Cr3C (Immm) was studied in PBEsol, where its ΔEf equals 0.02 eV/atom.
Ni5Sn (Cmmm) was studied in PBEsol, where its frequency of the lowest Γ-point optical mode (negative values denote imaginary frequencies) equals 138.9 cm^-1.
Within HSE06, YOsH6 (R-3m) (remark: doubtful: the result may have an error that comes from the set-up or the analysis) is found to have a max. atomic spin moment ms of 0.451 μB.
Within GW (G0W0@r²SCAN), HfSSe (P3m1) (pressurized to 6 GPa) is found to have a calculated lowest direct band-gap energy E_dir of 1.871 eV.
Li2GeSe2Te (Imm2) (ε_biax = -1.5% in the (001) plane) was studied in PBEsol, where its elastic strain energy equals 1.405 meV/atom and its average in-plane stress (tensile positive) equals -0.601 GPa.
LaN2 (C2/c) was studied in PBEsol, where its ΔEf equals -1.04 eV/atom.
ScYO3 (R-3) was studied in SCAN (remark: doubtful: it includes the strain energy of another functional's geometry), where its ΔEf equals -3.90 eV/atom.
MoGeO2 (R-3m) (-2% uniaxial deformation along [11-20]) was studied in WC, where its ⟨vF⟩ equals 6.128 10⁵ m/s.
Within HSE06, SrYSi (P4/nmm) (remark: doubtful: it includes the strain energy of another functional's geometry) is found to have a ΔEf of -0.45 eV/atom.
CrVCoSi (F-43m) was studied in SevenNet-0 (machine-learned potential) (remark: without LO-TO splitting), where its highest Γ-point phonon frequency equals 266 cm^-1.
SrMoIr (P4/nmm) was studied in PBEsol, where its elastic stiffness constant C33 equals 71.35 GPa, its elastic stiffness constant C44 equals 27.67 GPa, its direction-averaged Drude plasma frequency equals 3.660 eV, its intraband plasma frequency ωp (E ∥ ab) equals 4.327 eV, its Drude plasma frequency for light polarized along c equals 1.655 eV and its product of resistivity and electron mean free path, averaged over directions equals 13.88 10⁻¹⁶ Ω m².
NiCo2SiGe (P-6m2) was studied in PET-OMat-S (machine-learned potential), where its ΔEf equals -0.27 eV/atom.
Nb10ReNi (I4/mmm) was studied in MACE-MPA-0 (machine-learned potential), where its Hill-averaged shear modulus GH equals 38.04 GPa, its VRH-averaged elastic modulus E equals 107.4 GPa, its elastic stiffness constant C11 equals 253.1 GPa, its elastic stiffness constant C12 equals 198.4 GPa, its elastic stiffness constant C13 equals 151.6 GPa and its elastic stiffness constant C33 equals 311.9 GPa.
YHfN (P-6m2) was studied in HSE06, where its elastic stiffness constant C33 equals 237.3 GPa, its elastic stiffness constant C44 equals 61.36 GPa, its Hill-averaged Poisson ratio equals 0.222, its longitudinal sound speed in the polycrystalline material equals 5.127 km s⁻¹, its aggregate shear-wave velocity VS equals 3.064 km s⁻¹ and its Debye temperature from elastic constants equals 388.4 K.
Hf2TiO6 (C2/m) was studied in r²SCAN, where its ΔEf equals -3.54 eV/atom.
MgHg4S4Se (R3m) was studied in r²SCAN, where its average volume per atom equals 26.1 Å3/atom.
Hg6SeSTe4 (C2) was studied in r²SCAN, where its directional harmonic mean hole mass ⟨1/mh*⟩⁻¹ equals 0.715 m_0, its highest zone-center phonon frequency of the computed cell equals 316.0 cm^-1 and its alloy formation enthalpy from the C2 parent compounds Hg3SeTe2 and Hg3STe2 equals 0.399 meV/atom.
Cs2NaLiZn2O4 (Cm) was studied in MACE-MPA-0 (machine-learned potential), where its B0 equals 35 GPa.
ordered CGe0.5Si0.5 (P3m1) was studied in OFR2 (remark: doubtful: it includes the strain energy of another functional's geometry), where its ΔEf equals 0.64 eV/atom.
BeGeN2 (I-42d) was studied in MACE-MPA-0 (machine-learned potential), where its elastic stiffness constant C44 equals 203.9 GPa, its Hill-averaged Poisson ratio equals 0.207, its longitudinal sound speed in the polycrystalline material equals 9.001 km s⁻¹, its aggregate shear-wave velocity VS equals 5.470 km s⁻¹ and its Debye temperature from elastic constants equals 850.7 K.
InGa3N3As (Cm) was studied in BEEF-vdW, where its near-Fermi-level density of states (DOS, window half-width ≈ 0.2 eV) equals 0.070 states/eV per atom.
Within PBEsol+D3(BJ), Rb2SeCl4IBr (I4mm) (+2.4% biaxial strain in the (110) plane) is found to have a calculated bandgap of 1.43 eV.
Within r²SCAN+D3(BJ)-ATM, 2H-TaS2 (P63/mmc) (+1.5% uniaxial deformation along [11-20]) is found to have an average volume per atom of 19.6 Å3/atom. As measured, unstrained TaS2 (P63/mmc) has a volume of 19.18 Å³/atom (diffraction).
TiSi5C6 (P3m1) was studied in PBEsol, where its conduction-band effective mass equals 0.51 m_0.
Ba4ZnBi5 (C2/m) was studied in PET-MAD-S 1.6 (machine-learned potential), where its B0 equals 31 GPa.
Within HSE06, MgZn4Se4Te (Cm) (remark: doubtful) is found to have a directional harmonic mean hole mass ⟨1/mh*⟩⁻¹ of 0.358 m_0.
Within HISS, VRuNi (P-6m2) is found to have a near-Fermi-level density of states (DOS, window half-width ≈ 0.2 eV) of 0.479 states/eV per atom, a ⟨vF⟩ of 5.057 10⁵ m/s, a Hill-averaged shear modulus GH of 95.35 GPa, a VRH-averaged elastic modulus E of 256.6 GPa, an elastic stiffness constant C11 of 459.1 GPa and an elastic stiffness constant C12 of 183.8 GPa.
Within HISS, In5PAs2Sb2 (C2/m) is found to have an average volume per atom of 24.3 Å3/atom.
CaMg2BiAs (P3m1) was studied in PBEsol (remark: without LO-TO splitting), where its highest Γ-point phonon frequency equals 259 cm^-1.
VIrSn (F-43m) was studied in PET-OMat-S (machine-learned potential), where its ΔEf equals -0.29 eV/atom.
GaAl2N3 (I4/mmm) was studied in PBEsol, where its calculated bandgap equals 2.58 eV. When GaAl2N3 (alloy, P63mc) is measured, the band gap is 4.87 eV (film, optical transmittance and reflectance).
Within HSE06, CuInSn (Ima2) is found to have a ΔEf of 0.00 eV/atom.